Simulation summary

Task: estimate the DFT (PBE) result for La4Pt5Bi (space group P4/m) (without spin polarization).
Answer: volume 24.6 Å³ per atom

As measured, YF3 (Pnma) has a volume of 11.95 Å³/atom (diffraction).
Q: What does r²SCAN0 give for YF3 (space group P6_3cm)?
A: The volume is 11.3 Å³ per atom.

Task: estimate the r2SCAN meta-GGA result for LiB (space group R-3m).
Answer: volume 12.9 Å³ per atom

Q: What does r2SCAN meta-GGA give for Ti3RuPd4 (space group P4/mmm)?
A: The volume is 15.0 Å³ per atom.

Task: estimate the r²SCAN+rVV10 result for Rb2TiI2Br4 (space group I4/mmm).
Answer: volume 34.4 Å³ per atom

Q: What does r2SCAN meta-GGA give for LiZn2AlS4 (space group Pc)?
A: The volume is 19.6 Å³ per atom.

Task: estimate the r2SCAN meta-GGA result for Ca3La2O6 (space group C2/m).
Answer: volume 16.7 Å³ per atom

Q: What does r²SCAN+rVV10 give for Tl2MgSnSe4 (space group P4_2/mcm)?
A: The volume is 28.2 Å³ per atom.

Q: What does DFT (PBE) give for antifluorite Li2Po?
A: The volume is 25.3 Å³ per atom.

In experiments on GdNiSn (Pnma), the volume is 20.76 Å³/atom (diffraction).
Q: What does r2SCAN meta-GGA give for GdNiSn (space group F-43m)?
A: The volume is 22.1 Å³ per atom.

In the lab, Cs2TlVF6 (Fm-3m) shows a volume of 19.68 Å³/atom (diffraction).
Task: estimate the r2SCAN meta-GGA result for Cs2TlVF6 (space group Fm-3m).
Answer: volume 19.6 Å³ per atom

Experimentally, LiOH (P4/nmm) has a volume of 9.08 Å³/atom (diffraction).
Q: What does r²SCAN+rVV10 give for LiOH (space group P1)?
A: The volume is 7.6 Å³ per atom.

Q: What does HSEsol give for KLiCd3S4 (space group R3m)?
A: The volume is 23.5 Å³ per atom.

Task: estimate the r2SCAN meta-GGA result for Nb3N5 (space group C2/m).
Answer: volume 13.0 Å³ per atom

Q: What does DFT (PBE) give for InZrF7 (space group P2_1)?
A: The volume is 14.4 Å³ per atom.

Q: What does r2SCAN meta-GGA give for LiMoO2 (space group P-1)?
A: The volume is 9.2 Å³ per atom.

Q: What does r2SCAN meta-GGA give for Ti8Ni9Ge2 (space group P-6m2)?
A: The volume is 13.1 Å³ per atom.

Measurements on CdS (F-43m) find a volume of 24.81 Å³/atom (diffraction).
Task: estimate the r²SCAN+rVV10 result for hawleyite (CdS) (without spin polarization).
Answer: volume 25.0 Å³ per atom

Q: What does r2SCAN meta-GGA give for CdGeN2 (space group I-42d)?
A: The volume is 13.1 Å³ per atom.

Task: estimate the r2SCAN meta-GGA result for CrNp2VO6 (space group P21/c).
Answer: volume 11.7 Å³ per atom

Task: estimate the r2SCAN meta-GGA result for Rb2SrP4O12 (space group I-4).
Answer: volume 15.7 Å³ per atom

Task: estimate the r²SCAN+U result for Sr3Pb2Mn5O15 (space group P4/mmm).
Answer: volume 11.1 Å³ per atom

Task: estimate the r²SCAN+U result for Cs7V2F11 (space group P-6).
Answer: volume 23.9 Å³ per atom

Task: estimate the r2SCAN meta-GGA result for SrMn2As2 (space group P-3m1).
Answer: volume 23.2 Å³ per atom

Task: estimate the r2SCAN meta-GGA result for LaRe2Ni9 (space group R-3m) (without spin polarization).
Answer: volume 12.7 Å³ per atom

Task: estimate the r2SCAN meta-GGA result for MnFeO2 (space group R-3m).
Answer: volume 10.3 Å³ per atom

Q: What does r²SCAN+rVV10 give for HfZr2Se2S4 (space group P-3m1)?
A: The volume is 23.6 Å³ per atom.

Q: What does r²SCAN+U give for NiInF6 (space group P2/c)?
A: The volume is 12.4 Å³ per atom.

When LaCoO3 (Pm-3m) is measured, the volume is 11.15 Å³/atom (diffraction).
Task: estimate the r²SCAN+U result for LaCoO3 (space group Pnma).
Answer: volume 11.6 Å³ per atom

Task: estimate the DFT (PBE) result for hexagonal Ta2N (space group P-31m) (without spin polarization).
Answer: volume 13.5 Å³ per atom

Q: What does r2SCAN meta-GGA give for KPtAs (space group P6_3/mmc)?
A: The volume is 26.0 Å³ per atom.

Q: What does r²SCAN+rVV10 give for ScSeBr (space group Pmmn)?
A: The volume is 26.7 Å³ per atom.